{"formula": "tetragonal MgBe4SSe4", "sg": "No. 119", "xc": "PET-MAD-S 1.6 (machine-learned potential)", "remark": "without LO-TO splitting", "highest phonon wavenumber at q = 0 (without LO–TO splitting) [cm⁻¹]": 593}
{"formula": "Cd3Hg2S4Te", "sg": "Imm2", "case": "-3% biaxial strain in the (100) plane", "xc": "DFT-r2SCAN", "remark": "without LO-TO splitting", "highest phonon wavenumber at q = 0 (without LO–TO splitting) [cm⁻¹]": 283}
{"formula": "monoclinic In2Ge2O7", "case": "+3.6% shear strain between [100] and [010]", "xc": "MACE-MPA-0 (machine-learned potential)", "remark": "without LO-TO splitting", "highest phonon wavenumber at q = 0 (without LO–TO splitting) [cm⁻¹]": 914}
{"formula": "tetragonal In2Al2AsBi3", "sg": "No. 115", "xc": "PET-OMAD-S (machine-learned potential)", "remark": "without LO-TO splitting", "highest phonon wavenumber at q = 0 (without LO–TO splitting) [cm⁻¹]": 295}
{"formula": "CuO", "sg": "P42/mmc", "case": "+1.5% biaxial strain in the (100) plane", "xc": "DFT-r2SCAN", "remark": "without LO-TO splitting", "highest phonon wavenumber at q = 0 (without LO–TO splitting) [cm⁻¹]": 509, "observed": "unstrained CuO (monoclinic tenorite, C2/c): highest zone-centre phonon = 633.5 cm⁻¹ (powder, in situ Raman)"}
{"formula": "monoclinic GaAlP2", "sg": "No. 11", "xc": "DFT-PBEsol", "remark": "without LO-TO splitting", "highest phonon wavenumber at q = 0 (without LO–TO splitting) [cm⁻¹]": 457}
{"formula": "trigonal Hf2ZrSnSe8", "sg": "No. 156", "case": "+2.4% shear strain between [11-20] and [0001]", "xc": "rVV10", "remark": "without LO-TO splitting", "highest phonon wavenumber at q = 0 (without LO–TO splitting) [cm⁻¹]": 245}
{"formula": "Pb4SnTe5", "sg": "Immm", "xc": "PET-OMat-S (machine-learned potential)", "remark": "without LO-TO splitting", "highest phonon wavenumber at q = 0 (without LO–TO splitting) [cm⁻¹]": 111}
{"formula": "wurtzite InAs", "sg": "No. 186", "case": "+1% uniaxial strain along [11-20]", "xc": "DFT-r2SCAN", "remark": "without LO-TO splitting", "highest phonon wavenumber at q = 0 (without LO–TO splitting) [cm⁻¹]": 211, "observed": "InAs (P63mc): highest zone-centre phonon = 217.2 cm⁻¹ (nanostructure, 78 K, Raman scattering)"}
{"formula": "rhombohedral Ge5S4Te", "sg": "No. 166", "xc": "DFT-PBEsol", "remark": "without LO-TO splitting", "highest phonon wavenumber at q = 0 (without LO–TO splitting) [cm⁻¹]": 247}
{"formula": "Al2PAs", "sg": "P3m1", "case": "+1.5% uniaxial strain along [0001]", "xc": "DFT-PBEsol", "remark": "without LO-TO splitting", "highest phonon wavenumber at q = 0 (without LO–TO splitting) [cm⁻¹]": 410}
{"formula": "NaLiZnSe2", "sg": "P3m1", "xc": "PET-OMat-S (machine-learned potential)", "remark": "without LO-TO splitting", "highest phonon wavenumber at q = 0 (without LO–TO splitting) [cm⁻¹]": 365}
{"formula": "hexagonal Cd2MgS3", "sg": "No. 186", "xc": "DFT-r2SCAN", "remark": "without LO-TO splitting", "highest phonon wavenumber at q = 0 (without LO–TO splitting) [cm⁻¹]": 387}
{"formula": "K2FeGeTe4", "sg": "I-42m", "case": "+0.5% uniaxial strain along [001]", "xc": "DFT-r2SCAN", "remark": "without LO-TO splitting", "highest phonon wavenumber at q = 0 (without LO–TO splitting) [cm⁻¹]": 257}
{"formula": "hcp Ag", "sg": "No. 194", "case": "+2.25% shear strain between [11-20] and [0001]", "xc": "DFT-HSE06", "remark": "without LO-TO splitting", "highest phonon wavenumber at q = 0 (without LO–TO splitting) [cm⁻¹]": 162}
{"formula": "tetragonal Li2HgTe2", "sg": "No. 139", "xc": "PBEsol+D3(BJ)", "remark": "without LO-TO splitting", "highest phonon wavenumber at q = 0 (without LO–TO splitting) [cm⁻¹]": 245}